Within vdW-DF-C09, Tl2MgSiS4 in I-42m is found to have a harmonic mean of the directional hole effective masses of 0.590 m_e, a Hill shear modulus of 15.18 GPa, a modulus of elasticity (Hill average) of 40.09 GPa, a C$_{11}$ of 59.24 GPa and a C$_{12}$ of 20.10 GPa.
YVS4 in P-1 was studied in LDA (remark: doubtful), where its harmonic mean of the directional hole effective masses equals 1.280 m_e.
Within WC, ordered Mg$_{0.5}$Hg$_{0.5}$S in #156 is found to have a calculated E$_{gap}$ of 0.51 eV.
Nb1 Pt3 W2 in #123 was studied in r2SCAN+SOC, where its formation enthalpy equals -0.33 eV atom⁻¹.
C1 Ge9 in #160 (+1.6% uniaxial strain along [0001]) was studied in r²SCAN, where its density of states within about 0.2 eV of the Fermi energy equals 0.065 states/eV per atom, its strain energy per atom equals 2.823 meV per atom and its applied uniaxial stress (σ > 0 for tension) equals 2.719 GPa.
Mg2CdZnTe3Se in Pmm2 was studied in LDA, where its harmonic mean of the directional hole effective masses equals 0.548 m_e and its mixing energy relative to Mg$_2$CdZnTe$_4$ and Mg$_2$CdZnSe$_4$ in the Pmm2 structure equals 12.81 meV per atom.
Within PET-OMat-S+D3(BJ) (machine-learned potential), In2Al3N5 in I-4m2 is found to have a formation enthalpy of -0.87 eV atom⁻¹.
Within r²SCAN, SrMgTaPt2 in I-4m2 is found to have an average volume per atom of 21.6 Å³/atom.
Within vdW-DF2, Hf2 Mo1 Ru1 in #123 is found to have a formation enthalpy of -0.41 eV atom⁻¹.
ordered Mg$_{0.2}$Cd$_{0.8}$S$_{0.4}$Se$_{0.6}$ in #160 was studied in rVV10 (remark: doubtful: it includes the strain energy of another functional's geometry), where its formation enthalpy equals -0.76 eV atom⁻¹.
Within optB86b-vdW, O5 Ta2 in #65 is found to have an average volume per atom of 14.0 Å³/atom. In experiments on O5 Ta2 (Pmmm), the volume is 12.73 Å³/atom (diffraction).
Within r²SCAN, ordered PtSe$_{0.75}$S$_{0.25}$ in #121 is found to have an electron effective mass of 0.75 m_e.